## C16H16ClNO2S [P-1]
r2SCAN+rVV10 results
electron density-of-states effective mass: 6.4 m₀
effective conduction band density of states (300 K): 4.1e+20 cm^-3
energy difference between the first and second conduction bands: 0.08 eV
effective mass (holes): 26 m₀
hole DOS effective mass: 14 m₀
Nv at room temperature: 1.2e+21 cm^-3

## C17H15NO3 [P-1]
r2SCAN+rVV10 results
C 2p electron count per atom (filled states): 2.8
VBM-referenced center of mass of the occupied C 2p partial DOS: -4.99 eV
H 1s electron count per atom (filled states): 0.7
VBM-referenced center of mass of the occupied H 1s partial DOS: -5.91 eV
O 2p electron count per atom (filled states): 4.6
VBM-referenced center of mass of the occupied O 2p partial DOS: -3.70 eV

## NbCoP [P2_1/m]
DFT (r2SCAN) results
heat of formation: -0.84 eV per atom

## SrLaPt2Ga2 [P-3m1]
DFT (r2SCAN) results
bulk modulus B0: 76 GPa

## WFe5Al2 [I4/mmm]
DFT (r2SCAN) results
slope of ln(magnetic moment) vs. ln(volume): 1.74
bulk modulus of elasticity: 129 GPa

## Ho2CuB8O16 [Pbam]
DFT (r2SCAN) results
atomic volume: 9.7 Å^3/atom
experiment: volume 9.81 Å³/atom (diffraction)

## Hg3PF6 [P-31m]
DFT (r2SCAN) results
Hg-5d N(EF) per eV per Hg atom: 0.012
P-3p N(EF) per eV per P atom: 0.002
F-2p N(EF) per eV per F atom: 0.003

## Sc4TeS2 [Cmcm]
DFT (r2SCAN) results
real part of the dielectric function at 633 nm: -4.3
imaginary dielectric function ε2(633 nm): 14

## NbPd5As [P4/mmm]
DFT (r2SCAN) results
As 4p electron count per atom (filled states): 3.6
As 4p-band center vs. EF (occupied states): -4.98 eV

## Cs2Hg2SnI4 [I4/mmm]
r2SCAN+rVV10 results
reflectivity for light of wavelength 450 nm: 24 %
reflectivity for light of wavelength 550 nm: 27 %
reflectivity for light of wavelength 633 nm: 28 %
reflectivity for light of wavelength 650 nm: 27 %

## CaPd2In7 [I4/mmm]
DFT (r2SCAN) results
reflectance dip wavelength: 620 nm
reflectance at the dip: 70 %

## CaPdPtGa5 [Imm2]
DFT (r2SCAN) results
ρλ along the worst axis: 20.9 ×10⁻¹⁶ Ω m²